Simulation summary

## PdCoOS (space group R3m, no. 160), +1% biaxial strain in the (11-20) plane
LAK results
volume: 14.0 Å³ per atom

## wurtzite InSb, -1.5% biaxial strain in the (0001) plane, other dimensions held
DFT (LDA) results
remark: without LO-TO splitting
highest zone-center phonon: 193 cm⁻¹
measured: unstrained InSb (F-43m): highest zone-centre phonon 179.5 cm⁻¹ (300 K, THz-TDS and far-FTIR reflectivity)

## GaAlPAs (space group Pmm2, no. 25), +0.5% biaxial strain in the (001) plane
DFT (LDA) results
volume: 21.4 Å³ per atom

## MoCr$_2$ (space group Fd$\bar{3}$m, no. 227)
DFT-PBEsol results
density of states within about 0.2 eV of the Fermi level: 1.557 states/eV per atom

## body-centered cubic Ta, +0.5% biaxial strain in the (001) plane
PET-OMAD-S (machine-learned potential) results
volume: 17.7 Å³ per atom
measured: unstrained Ta (Im-3m): volume 18.01 Å³/atom (diffraction)

## Ti$_2$CoCu (space group P4/mmm, no. 123), +1% biaxial strain in the (100) plane
DFT-PBE results
lattice constant c: 6.353 Å
density: 6.480 g/cm³
mean distance to the nearest neighbour: 2.609 Å
shortest distance from Ti to its first shell of neighbours: 2.586 Å
longest distance from Ti to its first shell of neighbours: 3.329 Å
strain normal to the (100) plane: -1.389 %

## WZrS$_2$Te$_2$ (space group P$\bar{6}$m2, no. 187), +1% biaxial strain in the (0001) plane
DFT (LDA) results
calculated band gap: 0.00 eV

## Al$_4$B$_4$N$_7$As (space group Pmm2, no. 25)
rev-vdW-DF2 results
hole mass (harmonic mean over directions): 0.402 m_e

## Au2CuInSn4 (space group Pmn21)
PET-MAD-S 1.6 (machine-learned potential) results
volume: 23.2 Å³ per atom

## GaY$_5$N$_6$ (space group P$\bar{6}$m2, no. 187)
PET-OMat-S (machine-learned potential) results
volume: 16.5 Å³ per atom

## HfNbS4, sheet, -2% biaxial strain in its plane
DFT (LDA) results
density of states within about 0.2 eV of the Fermi level: 0.330 states/eV per atom
energy relative to the unstrained cell: 10.12 meV/atom
mean in-plane stress, positive in tension: -2.436 N/m

## CaTe (space group P63/mmc)
DFT (LDA) results
volume: 37.3 Å³ per atom
measured: CaTe (Fm-3m): volume 31.93 Å³/atom (diffraction)